Simulation summary

cubic perovskite TiSrO3 | MACE-MPA-0 (machine-learned potential) | bulk modulus B 174 GPa; vs measured: bulk modulus = 174 GPa (perovskite, isotropic aggregate)
AuInSe2 [P3m1] | PBEsol | theoretical density 7.086 g/cm3 | average nearest-neighbor distance 2.577 Å | a-axis length 4.296 Å | lattice constant c 6.887 Å | avg. NN distance at the Se site (4 neighbors) 2.639 Å
TaPb2ScO6 [Pmm2, #25], ε_biax = -1% in the (001) plane | PBEsol | atomic volume 13.4 Å^3/atom
Ni2CoPt [R3m, #160], keeping the PtPdNi2 lattice | PBE | electronic DOS in a window of about ±0.2 eV centered on the Fermi energy 1.464 states/eV per atom | mean magnitude of the group velocity on the Fermi surface 2.637 10⁵ m/s | spin polarization near EF -73.98 % | maximum spin magnetic moment on a single atom 1.903 μB | free-carrier plasma energy averaged over all directions 5.828 eV | intraband plasma frequency ωp (E ∥ ab) 6.277 eV
Pt3NaB [P6/mmm, #191] | SevenNet-0 (machine-learned potential) | E_form -0.45 eV/atom
CdPb5O6, sheet | PW91 (remark: doubtful) | E_vac − E_CBM 2.32 eV
CaF2 [Fm-3m, #225], ε_biax = -1% in the (001) plane | WC | atomic volume 13.2 Å^3/atom; vs measured: unstrained CaF2 (Fm-3m): volume = 13.50 Å³/atom (100 K, diffraction)
SnSiO4 [C2], +1.5% biaxial strain in the (100) plane | SevenNet-0 (machine-learned potential) | elastic strain energy 1.458 meV atom⁻¹ | half-trace of the in-plane stress tensor (compression negative) 0.784 GPa